When CsLaGe2O6 (space group C2/c) is calculated with DFT (r2SCAN), the calculated min. direct gap is 4.31 eV.

When Ca4NBr5 (space group C2/m) is calculated with hybrid DFT (HSE06), the calculated min. direct gap is 3.82 eV and the calculated band gap with SOC is 3.78 eV.

When Ba3Er2Cu2PtO10 (space group C2/m) is calculated with DFT (r2SCAN) (remark: 4f levels left out), the calculated min. direct gap is 1.58 eV and the calculated band gap with SOC is 1.46 eV.

We ran hybrid DFT (HSE06) on Ag2Zr(PO4)2 (space group P-3) and found that its calculated min. direct gap is 4.87 eV and its calculated band gap with SOC is 4.71 eV.

When the mercury plutonium iodide HgPuI3 (space group P-1) is calculated with hybrid DFT (HSE06), the calculated min. direct gap is 1.67 eV.

When the potassium silver yttrium bromide KAg2YBr6 (space group R3) is calculated with hybrid DFT (HSE06), the calculated min. direct gap is 3.45 eV and the calculated band gap with SOC is 3.40 eV.

We ran hybrid DFT (HSE06) on K2BeO2 (space group P21/c) and found that its calculated min. direct gap is 4.78 eV and its calculated band gap with SOC is 4.64 eV.

We ran hybrid DFT (HSE06) on the barium chromium titanium oxide Ba2CrTiO6 (space group I4/mmm) and found that its calculated min. direct gap is 1.37 eV.

When Li12PuN6 (space group R-3) is calculated with hybrid DFT (HSE06), the calculated min. direct gap is 2.19 eV.

Experimentally, TbTaO4 (C2/c) has a band gap of 4.0 eV (optical transmittance). When TbTaO4 (space group P2/c) is calculated with hybrid DFT (HSE06) (remark: 4f levels left out), the calculated min. direct gap is 6.11 eV, the calculated band gap with SOC is 5.63 eV and the calculated E_g^dir (with SOC) is 6.06 eV.

We ran hybrid DFT (HSE06) on CaMgSi2O6 diopside and found that its calculated min. direct gap is 7.01 eV and its calculated band gap with SOC is 7.01 eV.

When KCe2InBr8 (space group P2/m) is calculated with r2SCAN+U, the calculated min. direct gap is 1.91 eV.

We ran hybrid DFT (HSE06) on NbP2O7 (space group P2_1) and found that its calculated min. direct gap is 1.92 eV.

We ran hybrid DFT (HSE06) on the rubidium technetium hydride Rb3TcH8 (space group I-42m) and found that its calculated min. direct gap is 3.59 eV and its calculated band gap with SOC is 3.49 eV.

When Cr2O2BrF (space group Pmm2) is calculated with hybrid DFT (HSE06), the calculated min. direct gap is 3.33 eV.

We ran GW (G0W0 from r2SCAN) on SrCaMgBi2 intermetallic (space group Cmc2_1) and found that its calculated min. direct gap is 1.20 eV, its Z(VBM) is 0.77, its Z_CBM is 0.77, its calculated band gap with SOC is 0.61 eV and its calculated E_g^dir (with SOC) is 0.80 eV.

We ran hybrid DFT (HSE06) on IrSe2F (space group P3m1) and found that its calculated min. direct gap is 2.45 eV, its calculated band gap with SOC is 1.62 eV and its calculated E_g^dir (with SOC) is 2.20 eV.

We ran hybrid DFT (HSE06) on Mg3TeSe2 (space group Cc) and found that its calculated min. direct gap is 3.26 eV, its calculated band gap with SOC is 3.09 eV and its calculated E_g^dir (with SOC) is 3.09 eV.

When Sr4Al6WO16 (space group I-43m) is calculated with hybrid DFT (HSE06), the calculated min. direct gap is 5.22 eV, the calculated band gap with SOC is 5.22 eV and the calculated E_g^dir (with SOC) is 5.22 eV.

We ran hybrid DFT (HSE06) on SbPO2F6 (space group P-1) and found that its calculated min. direct gap is 6.96 eV, its calculated band gap with SOC is 6.93 eV and its calculated E_g^dir (with SOC) is 6.96 eV.

We ran hybrid DFT (HSE06) on the indium hafnium ruthenium oxide InHfRuO6 (space group P4_2nm) and found that its calculated min. direct gap is 2.19 eV.

We ran hybrid DFT (HSE06) on hexagonal perovskite Ba3ZnRu2O9 and found that its calculated min. direct gap is 2.71 eV.

When ScNb3(PO4)6 (space group R3) is calculated with DFT (r2SCAN), the calculated min. direct gap is 3.50 eV.

We ran hybrid DFT (HSE06) on the rubidium cobalt sulfide Rb2CoS2 (space group Ibam) and found that its calculated min. direct gap is 3.75 eV.

We ran hybrid DFT (HSE06) on the copper zinc gallium telluride CuZn2GaTe4 (space group I-42m) and found that its calculated min. direct gap is 1.77 eV, its calculated band gap with SOC is 1.51 eV and its calculated E_g^dir (with SOC) is 1.51 eV.

Measurements on Sc2O3 (cubic, Ia-3) find a band gap of 6.0 eV. We ran GW (G0W0 from r2SCAN) on Gd2S3-type Sc2O3 and found that its calculated min. direct gap is 4.54 eV, its Z(VBM) is 0.76 and its Z_CBM is 0.80.

We ran r2SCAN+rVV10 on the cesium protactinium tin telluride Cs3PaSn2Te6 (space group C2/m) and found that its calculated min. direct gap is 0.95 eV and its calculated band gap with SOC is 0.78 eV.

We ran hybrid DFT (HSE06) on InAlAs2 (space group R3m) and found that its calculated min. direct gap is 1.39 eV, its calculated band gap with SOC is 1.26 eV and its calculated E_g^dir (with SOC) is 1.26 eV.

When NbSeBr3 (space group P2/c) is calculated with hybrid DFT (HSE06), the calculated min. direct gap is 1.82 eV and the calculated band gap with SOC is 1.69 eV.

We ran hybrid DFT (HSE06) on Rb5CuP2 (space group R-3m) and found that its calculated min. direct gap is 1.84 eV and its calculated band gap with SOC is 1.53 eV.

We ran hybrid DFT (HSE06) on the cesium protactinium uranium sulfide Cs2PaU2S6 (space group C2/m) and found that its calculated min. direct gap is 0.85 eV.

When the lanthanum zirconium oxide La4Zr3O12 (space group P-1) is calculated with hybrid DFT (HSE06), the calculated min. direct gap is 5.28 eV and the calculated band gap with SOC is 5.21 eV.